Calculated properties

Within LDA, Hg substituting for Ga (site 2 of 3) in Ca2Zn3Ga4Si (C222) (1 in 12) is found to have a DOS within ~0.4 eV of EF of 0.274 states/eV per atom. Within r2SCAN, the (110) surface of Zr2AuAg (P4/mmm) (6.5 Å film) is found to have a mean nearest-neighbour (NN) spacing of 2.898 Å, a z_max − z_min of the slab's atomic positions of 4.243 Å and a minimum atomic pair distance r_min of 2.870 Å. Within GAM, Fe_Co (site 3 of 6) in Co6NiCu5 (Pm) (1 in 12) is found to have a DOS within ~0.4 eV of EF of 1.016 states/eV per atom, an electron spin polarization in an energy window around EF of -71.74 %, a net μ_spin per cell of 23.82 μ_B and a highest spin magnetic moment among all atomic sites of 2.894 μ_B. Within TASK, the (010) face of NaLiTe (Pnma) (9.1 Å film) is found to have an electron affinity of 0.43 eV. iridium(III) iodide (C2/m) was studied in rev-vdW-DF2, where its average volume per atom equals 34.0 Å³/atom. Within PBEsol, a (10-10) film of HfNbCSn (about 8 Å thick) is found to have a unit-cell edge length a of 3.234 Å, a b-axis length of 14.24 Å, a mean nearest-neighbour (NN) spacing of 2.358 Å and a thickness d from the bottommost to the topmost atom of 7.451 Å. GaAlBSb3 (Imm2) was studied in PBEsol, where its G_VRH equals 36.23 GPa, its E_Hill equals 91.45 GPa, its Hill-averaged Poisson ratio equals 0.262, its polycrystalline longitudinal sound velocity equals 4.624 km/s, its aggregate shear-wave velocity VS equals 2.625 km/s and its Debye temperature from elastic constants equals 297.6 K. Within r2SCAN+D4, the (11-20) surface of LiO (P-6m2) (7.8 Å film) is found to have an electron affinity of 2.33 eV. Sb substituting for N (site 6 of 8) in YScN2 (Pmm2) (1 in 16) was studied in MACE-MPA-0+D3(BJ) (machine-learned potential), where its substitution energy equals 7.56 eV. Within MVS, S_Sb in In4N2PSb (Amm2) (1 in 4) is found to have a DOS within ~0.4 eV of EF of 0.083 states/eV per atom. In the lab, Sr2RuH6 (Fm-3m) shows a volume of 12.19 Å³/atom (diffraction). Within PBEsol, Sr2RuH6 (Fm-3m) is found to have an average volume per atom of 11.8 Å³/atom. The (110) face of gallium (Cmcm) (10.5 Å film) was studied in SCAN, where its DOS within ~0.4 eV of EF equals 0.382 states/eV per atom. The (100) face of ZrCuSiP (P4/nmm) (5.3 Å film) was studied in r2SCAN, where its vacuum work function equals 4.72 eV. Within r2SCAN, Ge_Ti in TiAu2 (I4/mmm) (1 in 9) is found to have a unit-cell edge length a of 3.448 Å, a c lattice constant of 8.580 Å, an average distance from the dopant site to its 10 nearest neighbors of 2.840 Å and a change in average atomic volume of 0.752 %. Within LDA, the (11-20) face of Ti4CuGaN2 (P-6m2) (5.9 Å film) is found to have a vacuum work function of 3.29 eV. SrNiGeN (P4/nmm) was studied in r2SCAN, where its average volume per atom equals 16.3 Å³/atom. In experiments on bulk HfO2 (monoclinic, P21/c), the band gap is 5.8 eV. The (100) surface of monoclinic HfO2 (P21/c) (15.1 Å film) was studied in HSE06, where its calculated band gap Eg equals 5.33 eV. The (110) surface of Tl4ZrTe4 (C2/m) (12.1 Å film) was studied in HISS+SOC, where its calculated smallest valence-to-conduction band gap at the same k-point equals 1.413 eV. The (010) face of Pb3CdSSe3 (Cm) (6.3 Å film) was studied in LDA, where its valence band maximum below the vacuum level equals 4.83 eV. Within HSE06, Bi substituting for Ge in a sheet of TaGeTe4 (1 in 6) (remark: doubtful: the cells may differ in a second way, such as a distortion that only some of them made, so their differences needn't come from the stated change) is found to have a vacuum work function of 4.67 eV. The (001) face of scheelite scandium vanadate (5.3 Å film) was studied in SevenNet-0+D3(BJ) (machine-learned potential), where its surface energy σ equals 0.69 J/m2. Within PBEsol, In substituting for Ga (next to 4 N) in Ga2AlN2P (P3m1) (1 in 8) is found to have a substitution energy of 0.86 eV. HfZrSbAs (P63mc) was studied in BEEF-vdW, where its DOS within ~0.4 eV of EF equals 0.319 states/eV per atom. In7GaP6As2 (P3m1) was studied in r2SCAN, where its unit-cell edge length a equals 4.162 Å and its c lattice constant equals 27.43 Å.